Calculated properties

MgZn4SeTe4 (space group Imm2), +2.4% uniaxial strain along [001] by r²SCAN -> computed min. direct gap 1.734 eV
ordered Sc$_{0.5}$Ga$_{0.5}$N (space group R$\bar{3}$m, no. 166), ε_[0001] = +1%, uniaxial by DD-RSH-CAM -> computed min. direct gap 4.132 eV
La$_2$SrS$_2$F$_4$ (space group I4/mmm, no. 139), +0.5% (001) biaxial strain by HSE06 -> computed min. direct gap 2.750 eV, ΔE vs. the undeformed cell 0.427 meV/atom, average in-plane stress (tensile positive) 0.755 GPa
CdB$_2$PbO$_6$ (space group R$\bar{3}$, no. 148), +1.2% (10$\bar{1}$0) biaxial strain by M06-SX -> computed min. direct gap 3.812 eV
LiKO (space group Cmce, no. 64) by mBEEF -> computed min. direct gap 3.302 eV
CsK2AsO4 (space group I-42m), at 5 GPa by DD-RSH-CAM -> computed min. direct gap 8.371 eV
PbSiS₂Se₂ (space group C2) by HSE06 -> computed min. direct gap 1.479 eV
NaRbH$_2$Cl$_4$ (space group I422, no. 97) by DD-RSH-CAM+SOC -> computed min. direct gap 8.371 eV
BaSrLuAsO6 (space group F-43m) by WC -> computed min. direct gap 3.335 eV
tetragonal BiOCl (space group P4/nmm, no. 129) by RS-DDH -> computed min. direct gap 4.313 eV; vs lab value: smallest direct gap = 3.5 eV (298 K, optical absorption)
B2NP (space group P-4m2), -1% biaxial strain in the (001) plane by B3LYP -> computed min. direct gap 2.180 eV
MgSe (space group R3m, no. 160) by r²SCAN -> computed min. direct gap 3.350 eV; vs lab value: MgSe (zinc blende, F-43m): band gap = 4.05 eV (300 K)
Mg$_2$C$_3$ (space group C2/m, no. 12) by LDA -> computed min. direct gap 2.449 eV
Zn$_3$Be$_2$S$_4$Se (space group I$\bar{4}$m2, no. 119), +1.2% [100]/[001] shear strain by HSE06 -> computed min. direct gap 3.902 eV
ZnTe (space group R3m, no. 160) by HSE06 -> computed min. direct gap 2.246 eV; vs lab value: ZnTe (F-43m): band gap = 2.26 eV (bulk)
AlIn$_2$As$_3$ (space group Cmc2$_1$, no. 36) by HSE06 -> computed min. direct gap 1.190 eV
AlIn$_3$As$_3$Sb (space group Pmm2, no. 25) by r2SCAN0 -> computed min. direct gap 1.673 eV
ordered Mg$_{0.4}$Zn$_{0.6}$O (space group I$\bar{4}$m2, no. 119) by OFR2 -> computed min. direct gap 1.385 eV; vs lab value: Mg0.4Zn0.6O (alloy, wurtzite, P63mc): optical gap = 4.35 eV (film, 298 K, approximate, excitonic absorption edge, barrier layers, optical transmittance)
AgSrSeCl (space group P4/nmm, no. 129), keeping the SrAgTeCl lattice by SCAN0 -> computed min. direct gap 2.668 eV
hexagonal diamond Si (space group P6$_3$/mmc, no. 194), +0.75% (0001) biaxial strain by CAM-B3LYP -> computed min. direct gap 4.351 eV, ΔE vs. the undeformed cell 1.574 meV/atom, average in-plane stress (tensile positive) 1.863 GPa; vs lab value: unstrained Si (phase not stated): smallest direct gap = 3.4 eV (4 K)
ordered MgSe$_{0.75}$Te$_{0.25}$ (space group Cm, no. 8) by HSE06 -> computed min. direct gap 2.926 eV
LaFrO$_2$ (space group P6$_3$/mmc, no. 194), keeping the FrYO$_2$ lattice by HSE06 -> computed min. direct gap 4.071 eV
Al$_2$BaO$_4$ (space group C2, no. 5), ε_[001] = -3.6%, uniaxial by optB88-vdW -> computed min. direct gap 4.500 eV; vs lab value: Al2BaO4 (P63): optical gap = 6.5 eV (roughly, at 10 K, by ultraviolet excitation spectroscopy, on a powder)
PtSnTiS$_6$ (space group R3, no. 146) by r2SCAN0 -> computed min. direct gap 2.706 eV
CaMgTl2I6 (space group Pm) by rVV10 -> computed min. direct gap 2.812 eV
NaCaCO3F (space group P-6m2) by HSE06 -> computed min. direct gap 5.641 eV
ordered CdSe$_{0.625}$Te$_{0.375}$ (space group P3m1, no. 156) by HSE06 -> computed min. direct gap 0.942 eV
2H-WS2 (space group P63/mmc) by GFN1-xTB (tight binding) (remark: doubtful: it relaxed to a cell whose proportions differ from the given one's by over 8%) -> computed min. direct gap 2.149 eV; vs lab value: smallest direct gap = 2.0 eV (300 K, A exciton transition energy, exciton binding not added)
InBa$_2$AsO$_6$ (space group Fm$\bar{3}$m, no. 225) by LAK -> computed min. direct gap 0.699 eV
Cd$_2$Si$_2$P$_3$Sb (space group C2, no. 5) by HSE06 -> computed min. direct gap 1.492 eV
Tl$_3$NaFr$_2$Cl$_6$ (space group Amm2, no. 38) by HSE06 -> computed min. direct gap 3.959 eV
ordered Mg$_{0.2}$Zn$_{0.8}$Se (space group I$\bar{4}$m2, no. 119) by PBEsol+D3(BJ)+U -> computed min. direct gap 1.635 eV